When the (110) surface of zinc-blende GaP (F-43m) (3.9 Å film) is calculated with PBE+D3(BJ), the electron affinity (EA) is 3.6 eV. Measurements on the (110) surface of GaP (F-43m) find an electron affinity of 3.74 eV ((110) face, photoemission ionisation energy less the band gap).
We ran RPBE on the (010) surface of AlIn5As6 (Cm) (12.7 Å film) and found that its electron affinity (EA) is 3.9 eV.
We ran PBEsol on the (110) face of Ti₂SnN₃Br (P4/mmm) (d_slab = 4.3 Å) and found that its electron affinity (EA) is 4.9 eV.
We ran PBE+rVV10L on the (112̄0) face of BAlAsSb (R3m) (d_slab = 7.8 Å) and found that its electron affinity (EA) is 4.4 eV.
We ran HSE06 on the (100) face of antiferrodistortive SrTiO₃ (d_slab = 5.6 Å) and found that its electron affinity (EA) is 1.8 eV. In the lab, SrTiO3 (perovskite, Pm-3m) shows an electron affinity of 4.1 eV.
We ran PBE+U on the (110) face of HfTiO₄ (C2/m) (d_slab = 3.6 Å) and found that its electron affinity (EA) is 3.2 eV.
We ran revTPSS on the (001) face of SOD-MgO (d_slab = 9.4 Å) and found that its electron affinity (EA) is 3.4 eV. When MgO (Fm-3m) is measured, the electron affinity is 1 eV.
When the (110) face of BaWO₄ (I4₁/amd) (d_slab = 5.7 Å) is calculated with PBEsol, the electron affinity (EA) is 2.5 eV.
We ran HSE06@PBE on the (100) face of GaAl₂NP₂ (I4̄m2) (d_slab = 3.7 Å) and found that its electron affinity (EA) is 3.3 eV.
When the (112̄0) face of Ge₂STe (R3m) (d_slab = 10.0 Å) is calculated with PBE, the electron affinity (EA) is 4.1 eV.
When the (101̄0) face of hexagonal CdTe (d_slab = 16.2 Å) is calculated with PBE, the electron affinity (EA) is 4.2 eV. In the lab, CdTe (zinc blende, F-43m) shows an electron affinity of 4.3 eV.
When the (112̄0) face of Cd₃S₂Se (P3m1) (d_slab = 6.4 Å) is calculated with revPBE, the electron affinity (EA) is 3.9 eV.
We ran PBE0@PBE on the (100) face of Zn₅S₄Se (Imm2) (d_slab = 3.8 Å) and found that its electron affinity (EA) is 2.6 eV.
When the (001) face of rocksalt CdS (d_slab = 10.8 Å) is calculated with PBEsol, the electron affinity (EA) is 4.9 eV. In the lab, CdS (P63mc) shows an electron affinity of 4.8 eV (single crystal, photoemission).
When the (11-20) surface of In3P2As (P3m1) (8.5 Å film) is calculated with PBE, the electron affinity (EA) is 4.1 eV.
We ran PBE on a sheet of PtSSe (remark: doubtful) and found that its electron affinity (EA) is 4.6 eV.